DFT results

Calculations on monoclinic PrCs3S3 (C2/m, monoclinic) with DFT-HSE06 (remark: 4f levels left out) yield a computed direct band gap of 3.21 eV.
Calculations on tetragonal GaAgSe2 (P-4m2, tetragonal) with DFT-HSE06 yield a computed direct band gap of 0.95 eV. In the lab, GaAgSe2 (I-42d) shows a band gap of 1.8 eV.
Calculations on orthorhombic CrMnS2 (Pnnm, orthorhombic) with DFT-r2SCAN yield a computed E_gap of 0.6 eV.
Calculations on RbLa3O4F2 (P-3m1) with r2SCAN+rVV10 yield a cell volume per atom of 18 Å³/atom.
With DFT-r2SCAN, we obtain for tetragonal NbScO4 (P4/nbm, tetragonal) a computed direct band gap of 3.78 eV. As measured, NbScO4 (P2/c) has an optical gap of 4.8 eV (from a fit with excitons, not a Tauc plot, at room temperature, by diffuse reflectance, on a powder).
With DD-r2SCANH with spin-orbit coupling, we obtain for rhombohedral PdLi2TeO6 (R3, rhombohedral) a DD-r²SCANH Eg(min. direct) − Eg(fundamental) of 0.00 eV.
With r2SCAN+rVV10, we obtain for monoclinic Lu2OSe2 (P21/c, monoclinic) a cell volume per atom of 21 Å³/atom.
With r2SCAN+U, we obtain for trigonal ScFe2F9 (P-3m1, trigonal) a computed E_gap of 4.4 eV.